DFT results

At the PET-MAD-S 1.6 (machine-learned potential) level, Ni3Si (Pm-3m) (-0.8% uniaxial strain along [111]) (remark: without LO-TO splitting) shows a highest zone-center phonon frequency of 332 cm-1.

According to PBEsol, lithium calcium germanate (Li<sub>2</sub>CaGeO<sub>4</sub>) (I-42m) has a bulk modulus of 89 GPa.

According to LDA, scheelite SrWO4 (I41/a) has a theoretical band gap of 4.25 eV.

According to PBEsol, calcite-type zinc carbonate has an elastic constant C13 of 81.99 GPa, an elastic constant C33 of 156.2 GPa, an elastic constant C44 of 43.39 GPa, a Poisson's ratio (Hill average) of 0.315, a longitudinal speed of sound in a polycrystal of 6.782 km/s and a transverse speed of sound in a polycrystal of 3.522 km/s.

At the PBEsol on HSE06 bands with spin–orbit coupling level, zinc blende boron phosphide (+1.2% uniaxial strain along [111]) shows an electron mobility at 300 K (mean over directions) of 1234 cm²/(V s), an electron mobility at 300 K (along the stress) of 1375 cm²/(V s), an electron mobility at 300 K (across the stress, on average) of 1164 cm²/(V s), a hole mobility at 300 K (mean over directions) of 1505 cm²/(V s), a hole mobility at 300 K (along the stress) of 714.4 cm²/(V s) and a hole mobility at 300 K (across the stress, on average) of 1901 cm²/(V s). As measured, BP (F-43m) has a hole mobility of 500 cm²/(V s) (1e+18 carriers per cm³, 295 K). As measured, unstrained BP (zincblende, F-43m) has an electron mobility of 40 cm²/(V s) (300 K, approximate).

According to PET-OMAD-S (machine-learned potential), PbSrF<sub>4</sub> (P4/mmm) has a shear modulus (Hill average) of 24.97 GPa, a Young's modulus (Hill average) of 67.38 GPa, a highest zone-centre vibration of the computed cell of 329.3 cm⁻¹, a Poisson's ratio (Hill average) of 0.349, a longitudinal speed of sound in a polycrystal of 4.163 km/s and a transverse speed of sound in a polycrystal of 2.005 km/s.

At the PBE+D3(BJ) level, In2GaP2As (I-4m2) shows a volume of 24.8 Å³/atom.

According to PBEsol, TiSiC<sub>2</sub> (P3m1) (remark: doubtful) has a mean electronic relative permittivity of 14.05, a mean lattice thermal conductivity at 300 K of 87.85 W/(m K), a lattice thermal conductivity across the c axis at 300 K of 101.7 W/(m K), a lattice thermal conductivity along the c axis at 300 K of 60.13 W/(m K), a mean lattice thermal conductivity at 300 K with a single isotope of each element of 93.98 W/(m K) and a long-wavelength refractive index (mean over directions) of 3.748.

According to PBEsol, c-boron nitride has a shear modulus (Hill average) of 388.2 GPa, a Young's modulus (Hill average) of 872.0 GPa, an elastic constant C11 of 792.2 GPa, an elastic constant C12 of 182.3 GPa and an elastic constant C44 of 456.2 GPa. Measurements on it find a shear modulus of 405 GPa (cubic, polycrystal, 298 K), a Young's modulus of 850 GPa (cubic, polycrystal, bulk, 100 nm indent depth, nanoindentation), a C11 of 820 GPa, a C12 of 190 GPa and a C44 of 480 GPa.

According to PBEsol, AlNaSi (P4/nmm) (at 6 GPa) has a change in volume of -10.44 %.

According to PBE+SOC, beryllium telluride (BeTe) (F-43m) (+1% uniaxial strain along [111], other dimensions held) has a mean electron effective mass of 0.36 m_e.

According to rSCAN, AlGa<sub>2</sub>As<sub>3</sub> (P3m1) has a theoretical smallest direct gap of 1.222 eV.

According to HSE06, AlBNAs (R3m) (at 6 GPa) has a theoretical band gap of 0.89 eV.

At the r2SCAN level, RuMoTi<sub>2</sub> (P4/mmm) shows a density of states within about 0.2 eV of the Fermi level of 0.771 states/eV per atom, a mean Fermi velocity of 4.968 10⁵ m/s, a shear modulus (Hill average) of 79.94 GPa, a Young's modulus (Hill average) of 212.1 GPa, an elastic constant C11 of 338.6 GPa and an elastic constant C12 of 154.5 GPa.

At the PBEsol+D3(BJ) level, CdBeSSe (P3m1) shows a hole mass (harmonic mean over directions) of 0.354 m_e, a shear modulus (Hill average) of 26.56 GPa, a Young's modulus (Hill average) of 70.49 GPa, an elastic constant C11 of 90.79 GPa and an elastic constant C12 of 46.30 GPa.

At the PBE level, NbSiAs (P4/nmm) (at 6 GPa) shows a density of states within about 0.2 eV of the Fermi level of 0.195 states/eV per atom.

At the PBEsol level, TiAlC<sub>2</sub> (R-3m) shows an elastic Debye temperature of 758.9 K.

At the GFN1-xTB (tight binding) level, CuAu-ordered GaAlAs2 (P-4m2) shows a volume of 22.8 Å³/atom.

At the PBEsol level, D022 Ga<sub>3</sub>Ta shows a resistivity from phonons at 300 K (in the basal plane) of 26.82 μΩ cm, a resistivity from phonons at 300 K (along c) of 29.29 μΩ cm, an electron-phonon coupling constant λ of 0.168 and an electrons' mean free path at 300 K of 17.32 nm.

At the PBEsol level, half-Heusler ZrNiGe (F-43m) (remark: doubtful) shows a mean electronic relative permittivity of 20.52, a mean lattice thermal conductivity at 300 K of 19.83 W/(m K), a mean lattice thermal conductivity at 300 K with a single isotope of each element of 22.84 W/(m K) and a long-wavelength refractive index (mean over directions) of 4.530.

At the PBE level, rock-salt TiC (Fm-3m) shows an elastic constant C44 of 170.0 GPa, a Poisson's ratio (Hill average) of 0.210, a longitudinal speed of sound in a polycrystal of 10.02 km/s, a transverse speed of sound in a polycrystal of 6.075 km/s and an elastic Debye temperature of 922.4 K. When TiC (Fm-3m) is measured, the C44 is 178 GPa (halite, single crystal), the Poisson's ratio is 0.191 (NaCl type, 293 K), the longitudinal speed of sound is 10.09 km/s (ceramic, 96% dense, pulse-echo ultrasonic), the transverse speed of sound is 6.1 km/s (ceramic, 96% dense, pulse-echo ultrasonic) and the Debye temperature is 940 K (from elastic constants, per gram-atom basis, average or preferred value).

According to PET-OMAD-S (machine-learned potential), AlNb (I4<sub>1</sub>/amd) has an elastic constant C44 of 47.51 GPa and a Poisson's ratio (Hill average) of 0.316.

According to PET-OMAD-S (machine-learned potential), cubic zirconium carbide (at 8 GPa) has a longitudinal speed of sound in a polycrystal of 7.940 km/s, a transverse speed of sound in a polycrystal of 4.672 km/s and an elastic Debye temperature of 668.3 K. When ZrC (Fm-3m) at ambient pressure is measured, the longitudinal speed of sound is 8.24 km/s (298 K) and the Debye temperature is 649 K (calorimetric, per gram-atom basis, average or preferred value, low-temperature heat capacity).

At the r2SCAN level, rock salt lanthanum monoselenide (Fm-3m) shows an electron-phonon coupling constant λ of 0.459 and an electrons' mean free path at 300 K of 5.439 nm. In experiments on it, the electron–phonon coupling constant is 0.42 (by McMillan's formula, quoted in Table S2 with specific-heat data).

At the WC level, ordered Hf<sub>0.5</sub>Ti<sub>0.5</sub>H<sub>2</sub> (P4/mmm) shows a theoretical band gap of 0.00 eV.

According to PBEsol, Ni<sub>2</sub>HfSi<sub>2</sub> (Fmmm) has a transverse speed of sound in a polycrystal of 3.122 km/s and an elastic Debye temperature of 439.3 K.

According to PBEsol, cubic BaF2 (Fm-3m) has a lowest optical phonon at the zone centre (negative if imaginary) of 183.5 cm⁻¹, a mean lattice thermal conductivity at 300 K of 6.704 W/(m K) and a mean lattice thermal conductivity at 300 K with a single isotope of each element of 6.719 W/(m K). Measurements on BaF2 (Fm-3m) find a thermal conductivity of 11.3 W/(m K) (single crystal, 303 K).

According to PBE, Cu<sub>2</sub>TaTi (P4/mmm) (remark: doubtful: it includes the strain energy of another functional's geometry) has a formation energy of 0.08 eV/atom.

At the PBEsol level, TaZrSi<sub>2</sub> (P4/mmm) (remark: without LO-TO splitting) shows a highest zone-center phonon frequency of 412 cm-1.

According to PET-OMAD-S (machine-learned potential), tetragonal barium tungstate has an elastic constant C44 of 26.12 GPa, a Poisson's ratio (Hill average) of 0.321, a longitudinal speed of sound in a polycrystal of 3.799 km/s, a transverse speed of sound in a polycrystal of 1.949 km/s and an elastic Debye temperature of 255.1 K.

At the PBEsol level, HgNa<sub>2</sub>O<sub>2</sub> (I4/mmm) shows a theoretical smallest direct gap of 1.816 eV.

According to PET-OMAD-S (machine-learned potential), MgCdZnTe3 (P3m1) (remark: doubtful) has a mean lattice thermal conductivity at 300 K of 4.770 W/(m K), a lattice thermal conductivity across the c axis at 300 K of 5.114 W/(m K), a lattice thermal conductivity along the c axis at 300 K of 4.082 W/(m K) and a mean lattice thermal conductivity at 300 K with a single isotope of each element of 4.872 W/(m K).